PBEsol run on SrIn2Ag (space group P4/mmm) finished: cell volume per atom = 24.7 Å³/atom
PBE run on Zr₃NbTi₄Si₈ (space group Pmm2), (010) in-plane biaxial strain of +0.8% finished: cell volume per atom = 16.2 Å³/atom
PBE run on Pr₃CoGa₈Sn₂ (space group Pmmm) finished: cell volume per atom = 21.6 Å³/atom
r²SCAN run on NbMo₃N₄ (space group P2/m), uniaxially strained by -1.5% along [001] finished: cell volume per atom = 10.1 Å³/atom
WC run on In₂AlP₂Sb (space group Imm2), (001) in-plane biaxial strain of -1% finished: cell volume per atom = 26.6 Å³/atom
GFN1-xTB (tight binding) run on W₃ZrSe₈ (space group Pmm2) finished: cell volume per atom = 20.0 Å³/atom
MACE-MPA-0+D3(BJ) (machine-learned potential) run on SrAl₂HfO₆ (space group R32) finished: cell volume per atom = 10.3 Å³/atom
PET-MAD-S 1.6+D3(BJ) (machine-learned potential) run on BiSb3SeTe5 (space group R3m), +0.75% uniaxial strain along [001] finished: cell volume per atom = 32.5 Å³/atom
PBEsol run on MnTe (space group P6₃/mmc) finished: cell volume per atom = 21.5 Å³/atom; vs expt.: volume = 24.89 Å³/atom (diffraction)
PBEsol run on ordered CoGe₀.₄Si₀.₆ (space group C2/m), (001) in-plane biaxial strain of +1.5% finished: cell volume per atom = 11.2 Å³/atom
PBEsol run on Cu2FeSiTe4 (space group Fmm2), -0.8% biaxial strain in the (001) plane finished: cell volume per atom = 25.2 Å³/atom
PBE run on Tb3CoPd2Al3 (space group Imm2) finished: cell volume per atom = 19.8 Å³/atom
PBE+D3(BJ) run on ReSTe (space group R3m), (0001) in-plane biaxial strain of +1% finished: cell volume per atom = 20.0 Å³/atom; vs expt.: unstrained ReSTe (F-43m): volume = 21.19 Å³/atom (diffraction)
PET-OMAD-S (machine-learned potential) run on MnP-type NiSi (space group Pnma), +1.2% biaxial strain in the (100) plane finished: cell volume per atom = 12.0 Å³/atom; vs expt.: unstrained NiSi (Pnma): volume = 12.09 Å³/atom (diffraction)
PBEsol run on rock-salt GdS finished: cell volume per atom = 21.0 Å³/atom
GFN1-xTB (tight binding) run on TaSi₄C₅ (space group R3m) finished: cell volume per atom = 11.8 Å³/atom
PBEsol+U run on SrLaZnNbO6 (space group F-43m) finished: cell volume per atom = 12.6 Å³/atom
PET-MAD-S 1.6 (machine-learned potential) run on Y₃AlO₆ (space group R3) finished: cell volume per atom = 12.7 Å³/atom
PET-OMat-S (machine-learned potential) run on ordered Ge₀.₃₇₅Si₀.₆₂₅ (space group Cm), uniaxially strained by -1.5% along [100] finished: cell volume per atom = 21.3 Å³/atom
LDA run on ordered WS₀.₅Se₀.₅Te (space group P3m1), (0001) in-plane biaxial strain of +3% finished: cell volume per atom = 22.0 Å³/atom
PBE run on Nb, at p = 12 GPa finished: cell volume per atom = 17.0 Å³/atom; vs expt.: Nb (Im-3m) at ambient pressure: volume = 18.07 Å³/atom (diffraction)
SevenNet-0+D3(BJ) (machine-learned potential) run on ordered Ba₀.₅Sr₀.₅ZrO₃ (space group P4/mmm) finished: cell volume per atom = 14.9 Å³/atom
PBEsol run on LaMnRuSi2 (space group I-4m2) finished: cell volume per atom = 17.1 Å³/atom
SevenNet-0 (machine-learned potential) run on La₃Ge₂N₃O₄ (space group I-4m2) finished: cell volume per atom = 13.0 Å³/atom